Simulation summary

tetragonal Cr1 Nb5 (P4/mmm) by MACE-MPA-0 (machine-learned potential) => V/N 17 A^3/atom
rhombohedral Cd3 Se1 Sn1 Te3 (R3m) by GGA-PBEsol => V/N 35 A^3/atom
tetragonal Np1 Ru2 Si2 (I4/mmm) by DFT-LDA => V/N 16 A^3/atom [experimental value: volume 16.33 Å³/atom (diffraction)]
monoclinic Au3 Zn8 (C2/m) by PET-OMat-S (machine-learned potential) => V/N 16 A^3/atom